DFT results

PBEsol predicts that L12 AgPt3 [Pm-3m] (remark: without LO-TO splitting) has a maximum zone-center phonon frequency (no LO-TO splitting) of 205 cm^-1.

r2SCAN gives NbVC [P3m1] (remark: without LO-TO splitting) a maximum zone-center phonon frequency (no LO-TO splitting) of 633 cm^-1.

PBEsol predicts that HfNbC₂ [R3̄m] (keeping the HfZrC₂ lattice) (remark: without LO-TO splitting) has a maximum zone-center phonon frequency (no LO-TO splitting) of 636 cm^-1.

PBEsol gives Li₂IrGa [F4̄3m] (remark: without LO-TO splitting) a maximum zone-center phonon frequency (no LO-TO splitting) of 447 cm^-1.

PET-OMAD-S (machine-learned potential) predicts that ordered Ga₀.₅Al₀.₅Sb [P4̄m2] (remark: without LO-TO splitting) has a maximum zone-center phonon frequency (no LO-TO splitting) of 323 cm^-1.

PBEsol predicts that rock-salt TaC ((001) in-plane biaxial strain of -1.6%) (remark: without LO-TO splitting) has a maximum zone-center phonon frequency (no LO-TO splitting) of 619 cm^-1.

PBEsol gives β1-NiZn (remark: without LO-TO splitting) a maximum zone-center phonon frequency (no LO-TO splitting) of 267 cm^-1.

PBE predicts that TaVN₂ [P6̄m2] (remark: without LO-TO splitting) has a maximum zone-center phonon frequency (no LO-TO splitting) of 661 cm^-1.

PBEsol gives NaSbF₆ [Fm3̄m] (P = 3 GPa) (remark: without LO-TO splitting) a maximum zone-center phonon frequency (no LO-TO splitting) of 664 cm^-1.

PET-OMat-S (machine-learned potential) predicts that Ti₃CdN [Pm3̄m] (remark: without LO-TO splitting) has a maximum zone-center phonon frequency (no LO-TO splitting) of 600 cm^-1.

SevenNet-l3i5+D3(BJ) (machine-learned potential) predicts that ZnSiN₂ [R3m] (remark: without LO-TO splitting) has a maximum zone-center phonon frequency (no LO-TO splitting) of 1046 cm^-1.

EAM (force field) gives Mo₃Ni [Pm3̄m] (remark: without LO-TO splitting) a maximum zone-center phonon frequency (no LO-TO splitting) of 199 cm^-1.

PBEsol gives rhombohedral LaAlO₃ (P = 2 GPa) (remark: without LO-TO splitting) a maximum zone-center phonon frequency (no LO-TO splitting) of 766 cm^-1.

MEAM (force field) gives rock-salt TiC ((110) in-plane biaxial strain of +0.8%) (remark: without LO-TO splitting) a maximum zone-center phonon frequency (no LO-TO splitting) of 703 cm^-1.

PET-OMAD-S (machine-learned potential) gives HfTi₂N₃ [I4/mmm] (remark: without LO-TO splitting) a maximum zone-center phonon frequency (no LO-TO splitting) of 599 cm^-1.

MACE-MPA-0 (machine-learned potential) gives ordered W₀.₅Mo₀.₅GeSi [P4mm] (remark: without LO-TO splitting) a maximum zone-center phonon frequency (no LO-TO splitting) of 316 cm^-1.

PBEsol predicts that zinc-blende GaAs (strained +2.25% in shear between [110] and [001]) (remark: without LO-TO splitting) has a maximum zone-center phonon frequency (no LO-TO splitting) of 270 cm^-1. When unstrained GaAs (F-43m) is measured, the highest zone-centre phonon is 268.2 cm⁻¹ (far-infrared ellipsometry).

PBEsol gives cubic RuTe₂ (remark: without LO-TO splitting) a maximum zone-center phonon frequency (no LO-TO splitting) of 235 cm^-1. In the lab, it shows a highest zone-centre phonon of 247 cm⁻¹ (single crystal, 80 K, far-infrared reflectance peak).

PBE gives rock-salt CaO [Fm-3m] (remark: without LO-TO splitting) a maximum zone-center phonon frequency (no LO-TO splitting) of 258 cm^-1. Measurements on it find a highest zone-centre phonon of 295 cm⁻¹ (infrared dielectric response).

PBEsol gives rock-salt CaS [Fm3̄m] ((111) in-plane biaxial strain of +1.6%) (remark: without LO-TO splitting) a maximum zone-center phonon frequency (no LO-TO splitting) of 221 cm^-1. Measurements on unstrained CaS (Fm-3m) find a highest zone-centre phonon of 232 cm⁻¹ (infrared spectroscopy).

LDA predicts that wurtzite BP (P = 16 GPa) (remark: without LO-TO splitting) has a maximum zone-center phonon frequency (no LO-TO splitting) of 881 cm^-1. When BP (zinc blende, F-43m) at ambient pressure is measured, the highest zone-centre phonon is 794 cm⁻¹ (300 K, Raman scattering).

PET-OMAD-S (machine-learned potential) predicts that antifluorite Li2S [Fm-3m] (+1.5% shear strain between [110] and [001]) (remark: without LO-TO splitting) has a maximum zone-center phonon frequency (no LO-TO splitting) of 382 cm^-1. As measured, unstrained Li2S (Fm-3m) has a highest zone-centre phonon of 373 cm⁻¹ (powder, Raman spectroscopy).

PBEsol predicts that TlBiS₂ [R3̄m] (remark: without LO-TO splitting) has a maximum zone-center phonon frequency (no LO-TO splitting) of 237 cm^-1.

r2SCAN predicts that Hf2Pd [I4/mmm] (+1% biaxial strain in the (001) plane, other dimensions held) (remark: without LO-TO splitting) has a maximum zone-center phonon frequency (no LO-TO splitting) of 169 cm^-1.

PBEsol predicts that D022 NbGa₃ (remark: without LO-TO splitting) has a maximum zone-center phonon frequency (no LO-TO splitting) of 251 cm^-1.

r2SCAN predicts that WMoC [R3m] (remark: without LO-TO splitting) has a maximum zone-center phonon frequency (no LO-TO splitting) of 654 cm^-1.

PBEsol gives antiperovskite Sc3InB [Pm-3m] (remark: without LO-TO splitting) a maximum zone-center phonon frequency (no LO-TO splitting) of 457 cm^-1.

PET-OMAD-S (machine-learned potential) predicts that β-cristobalite-like CO₂ (remark: without LO-TO splitting) has a maximum zone-center phonon frequency (no LO-TO splitting) of 1068 cm^-1. In the lab, CO2 (alpha-CO2 (cubic), Pa-3) shows a highest zone-centre phonon of 2344 cm⁻¹ (film, 65 K, infrared transmission spectroscopy).

r2SCAN predicts that YSe [Fm3̄m] (keeping the YS lattice) (remark: without LO-TO splitting) has a maximum zone-center phonon frequency (no LO-TO splitting) of 258 cm^-1.

PET-OMAD-S (machine-learned potential) predicts that KNbO₂ [P6₃/mmc] (remark: without LO-TO splitting) has a maximum zone-center phonon frequency (no LO-TO splitting) of 644 cm^-1.

r2SCAN predicts that hexagonal WC (remark: without LO-TO splitting) has a maximum zone-center phonon frequency (no LO-TO splitting) of 618 cm^-1.

PBEsol predicts that AlBAs₂ [P4̄m2] (remark: without LO-TO splitting) has a maximum zone-center phonon frequency (no LO-TO splitting) of 604 cm^-1.